First-principles data

| Compound | Space group | System | Theory | Remark | Result | observed |
|---|---|---|---|---|---|---|
| Sr2ScNbO6 | P4/mmm | - | r2SCAN meta-GGA | - | calculated smallest direct gap 1.208 eV | - |
| Sc2PtGa | Fm-3m, #225 | - | DFT (PBE) | without LO-TO splitting | top zone-centre optical mode 220 cm-1 | - |
| HfZrS4 | - | sheet, -1.5% biaxial strain in its plane | r2SCAN meta-GGA | - | strain energy Es 5.997 meV per atom; average in-plane stress σ2D (+ tensile, − compressive) -1.625 N/m | - |
| ordered Ta0.5Nb0.5Al2 | P2, #3 | - | DFT (PBEsol) | - | density 6.483 g/cc; average nearest-neighbor distance 2.739 Å; length of lattice vector a 4.949 Å; b-axis lattice constant 8.768 Å; unit-cell edge length c 6.911 Å; angle β between the conventional lattice vectors a and c 101.9 ° | - |
| Ti3Cu | Pm-3n, #223 | - | DFT (PBEsol) | - | incompressibility 134 GPa | - |
| Ge2ZrTiO6 | Pmm2, #25 | - | SevenNet-l3i5 (machine-learned potential) | - | lowest zone-center optical phonon frequency (negative if imaginary) -189.8 cm-1 | - |
| ordered GaP0.25Sb0.75 | P-43m, #215 | - | PET-MAD-S 1.6 (machine-learned potential) | - | atomic volume 27 A^3/atom | - |
| zinc-blende CdSe | F-43m, #216 | - | PBEsol+D3(BJ) | - | atomic volume 27 A^3/atom | CdSe (P63mc): volume = 28.05 Å³/atom (diffraction) |
| HfNbSn2S8 | Cm, #8 | - | DFT-LDA | - | density of states within about 0.4 eV of the Fermi energy 0.230 states/eV per atom | - |
| HfCl4 | P2/c, #13 | uniaxial strain ε = -2% along [001] | PBE+D3(BJ) | - | length of lattice vector a 6.274 Å; b-axis lattice constant 7.471 Å; unit-cell edge length c 6.052 Å; density 3.931 g/cc; average nearest-neighbor distance 2.372 Å; shortest bond length from Hf to its first coordination sphere 2.308 Å | HfCl4 (P2/c): a = 6.327, b = 7.377, c = 6.2 Å (diffraction, on the paper's own axes); unstrained HfCl4 (P2/c): density = 3.9 g/cm³ |
| TaZrC | P3m1, #156 | - | r2SCAN meta-GGA | - | atomic volume 15 A^3/atom | - |
| PtAs2 | Pa-3 | - | PBE+D3(BJ) | - | polycrystalline shear modulus in the Voigt-Reuss-Hill approximation 90.45 GPa; Young's modulus E in the Hill approximation 226.5 GPa; C11 319.5 GPa; C12 68.52 GPa; C44 72.48 GPa; Poisson's ratio from the Hill-averaged bulk and shear moduli 0.252 | - |
| Sn3Ge3N8 | C2 | +1% uniaxial strain along [100] | GLLB-SC | - | conduction-band effective mass 0.16 m0 | - |
| CsAlSiO4 | C2, #5 | - | SevenNet-l3i5 (machine-learned potential) | - | atomic volume 17 A^3/atom | CsAlSiO4 (Pna21): volume = 16.22 Å³/atom (diffraction) |
| ZrTaSi4 | F222, #22 | uniaxial strain ε = +3% along [001] | rSCAN | - | density of states within about 0.2 eV of the Fermi energy 0.240 states/eV per atom | - |
| Mg3STe2 | P3m1 | - | DFT (PBEsol) | - | formation energy -1.0 eV per atom | - |
| SiZrO4 | P2_1/c, #14 | external pressure of 3 GPa | revPBE | doubtful: it includes the strain energy of another functional's geometry | H − H(P-4m2) -338.9 meV per atom | - |
| Ga2NAs | P3m1, #156 | - | DFT-LDA | - | density of states within about 0.2 eV of the Fermi energy 0.134 states/eV per atom | - |
| ordered Sn0.25Ge0.75 | P3m1, #156 | - | SevenNet-l3i5 (machine-learned potential) | - | atomic volume 26 A^3/atom | - |
| Pt2Si | I4/mmm, #139 | ε = +1.5% along [001], all other strain components zero | CHGNet 0.3.0 (machine-learned potential) | doubtful | strain energy Es 2.254 meV per atom; σ (uniaxial, tension positive) 2.892 GPa | - |
| ScBa2TaO6 | Amm2, #38 | - | r2SCAN meta-GGA | doubtful | conduction-band effective mass 0.67 m0 | - |
| Zn2Bi | I4_1/amd, #141 | - | DFT (PBEsol) | - | density of states within about 0.2 eV of the Fermi energy 0.434 states/eV per atom | - |
| TaWMo2Si8 | Cmm2, #35 | - | PBE+rVV10L | - | atomic volume 14 A^3/atom | - |
| TaNbN2 | C2/m | - | DFT (PBE) | - | atomic volume 11 A^3/atom | - |